Calculated properties

## 24R-zinc monosulfide in R3m, no. 160, uniaxial strain ε = +1% along [0001]
Stillinger-Weber (force field) results
V/N: 19.8 A^3/atom
measured: unstrained ZnS (8-layer polytype, P63mc): volume 19.71 Å³/atom (diffraction)

## In5AlP6 in Cm, -3% uniaxial strain along [001]
GGA-PBEsol results
hole conductivity effective mass (directional harmonic mean): 0.171 mₑ
strain energy E_s: 6.696 meV per atom
longitudinal stress in uniaxial tension (+) or compression (−): -2.927 GPa

## BaTiO2S in Pm, no. 6, uniaxial strain ε = -1.6% along [010]
LDA results
remark: doubtful
m_e*: 0.68 mₑ

## Ga6P5As in P3m1, +2% biaxial strain in the (0001) plane
PBE+D3 results
V/N: 22.0 A^3/atom

## Hf3CoPd2Ge3 in Amm2
GGA-PBE results
V/N: 16.5 A^3/atom

## BiSb3S6, sheet, +0.5% uniaxial strain in its plane, at right angles to a shortest lattice vector
GGA-PBE results
hole conductivity effective mass (directional harmonic mean): 4.726 mₑ
strain energy E_s: -0.022 meV per atom
uniaxial membrane stress (negative in compression): 0.029 N/m

## Cu3Al5 in Pm, no. 6, -1.2% (001) biaxial strain
LDA results
electronic DOS in a window of about ±0.2 eV centered on the Fermi energy: 0.289 states/eV per atom

## wurtzite ZnTe in P63mc
PBE+D3 results
bulk elastic modulus: 49 GPa
measured: ZnTe (F-43m): bulk modulus 51 GPa